First-principles data

We ran PBEsol on a freestanding sheet of GeSb<sub>2</sub>Te<sub>4</sub> (remark: doubtful) and found that its electron affinity is 4.70 eV. We ran PW91 on PbZrO<sub>3</sub> in No. 99 (+1% biaxial strain in the (001) plane) and found that its hole conductivity effective mass (directional harmonic mean) is 0.608 m_e. When hexagonal diamond Si in P63/mmc (-2.25% biaxial strain in the (0001) plane) is calculated with GW (G0W0@LDA), the theoretical minimum vertical band gap is 2.020 eV. Measurements on unstrained Si (diamond, Fd-3m) find a smallest direct gap of 3.4 eV (approximate). We ran GFN1-xTB (tight binding) on W<sub>2</sub>Mo<sub>2</sub>S<sub>3</sub>Se<sub>5</sub> in No. 156 (-1.6% biaxial strain in the (0001) plane) and found that its total energy per atom referenced to zero strain is 5.740 meV/atom and its average in-plane stress (tensile positive) is -3.211 GPa. When PtNiAlAs in No. 31 (+1.5% biaxial strain in the (001) plane, other dimensions held) is calculated with PBE, the DOS near E<sub>F</sub> (about ±0.2 eV) is 0.334 states/eV per atom, the total energy per atom referenced to zero strain is 6.412 meV/atom and the average in-plane stress (tensile positive) is 4.362 GPa. When La3V2B3C3 in P63/m is calculated with PBE, the lattice constant a is 8.820 Å and the length of lattice vector c is 5.218 Å. When a freestanding sheet of NbSe<sub>2</sub> (+0.5% biaxial strain in its plane) is calculated with LDA, the lowest q = 0 optical phonon frequency ν<sub>opt</sub> (minus sign if imaginary) is 126.1 cm^-1. When ordered Sn<sub>0.0625</sub>Ge<sub>0.1875</sub>Si<sub>0.75</sub> in No. 160 (+1.5% biaxial strain in the (0001) plane) is calculated with HSEsol, the theoretical band gap is 0.55 eV. When ordered Sn<sub>0.5</sub>Ge<sub>0.5</sub>O<sub>2</sub> in No. 65 is calculated with rev-vdW-DF2 (remark: without LO-TO splitting), the ω<sub>max</sub>(Γ) is 731 cm^-1. When Na<sub>4</sub>TeO<sub>5</sub> in No. 2 (at 12 GPa) is calculated with PBE, the volume is 11.1 A^3/atom. Experiment gives Na4TeO5 (P-1) at ambient pressure a volume of 11.88 Å³/atom (diffraction). When ScFe6Sn6 in P6/mmm is calculated with PBEsol, the DOS near E<sub>F</sub> (about ±0.4 eV) is 0.802 states/eV per atom, the spin polarization near the Fermi level is -30.63 % and the largest on-site spin moment is 2.236 Bohr magnetons. We ran r2SCAN on PbSi<sub>2</sub>Ge<sub>3</sub> in No. 22 and found that its DOS near E<sub>F</sub> (about ±0.4 eV) is 0.087 states/eV per atom. We ran PBE on BaSrTi<sub>2</sub>O<sub>6</sub> in No. 225 (+3% biaxial strain in the (001) plane) and found that its total energy per atom referenced to zero strain is 20.61 meV/atom and its average in-plane stress (tensile positive) is 8.483 GPa. We ran MACE-MPA-0 (machine-learned potential) on ScIrSi<sub>3</sub> in No. 107 and found that its elastic constant C<sub>44</sub> is 45.87 GPa, its Poisson's ratio from the Hill-averaged bulk and shear moduli is 0.368, its v<sub>L</sub> (polycrystal) is 5.348 km/s, its v<sub>t</sub> (polycrystal) is 2.443 km/s and its Debye characteristic temperature from elastic data is 323.7 K. We ran rev-vdW-DF2 on 1T-HfSe<sub>2</sub> in No. 164 and found that its bulk elastic modulus is 35 GPa. When ordered Hf<sub>0.25</sub>Zr<sub>0.75</sub>Se<sub>2</sub> in No. 164 (+1% biaxial strain in the (0001) plane) is calculated with LDA, the total energy per atom referenced to zero strain is 2.181 meV/atom and the average in-plane stress (tensile positive) is 1.441 GPa. We ran r²SCAN+rVV10 on ZrSi<sub>3</sub>C<sub>2</sub>Ge<sub>2</sub> in No. 156 and found that its volume is 15.1 A^3/atom. When ordered Mo<sub>0.5</sub>W<sub>0.5</sub>Se<sub>2</sub> in No. 187 is calculated with PET-OMat-S (machine-learned potential) (remark: doubtful: it includes the strain energy of another functional's geometry), the formation enthalpy is -0.59 eV/atom. When NbSiC<sub>2</sub> in No. 156 is calculated with PET-OMat-S (machine-learned potential), the bulk elastic modulus is 187 GPa. We ran PBE on MgZnSe2 in Pmc21 and found that its lowest q = 0 optical phonon frequency ν<sub>opt</sub> (minus sign if imaginary) is 49.15 cm^-1. When Ta<sub>2</sub>RuFe in No. 123 is calculated with MACE-MPA-0 (machine-learned potential), the volume is 15.1 A^3/atom. When W<sub>2</sub>MoSi<sub>6</sub> in No. 21 is calculated with HSE03 (remark: doubtful: the step to a band edge, which was taken from another method's bands, may not hold here), the theoretical band gap is 0.16 eV. We ran revPBE on Zr<sub>2</sub>VWMn<sub>4</sub> in No. 166 and found that its DOS near E<sub>F</sub> (about ±0.2 eV) is 0.625 states/eV per atom. We ran SevenNet-l3i5 (machine-learned potential) on ordered GeS<sub>0.25</sub>Se<sub>1.75</sub> in No. 5 and found that its volume is 29.0 A^3/atom.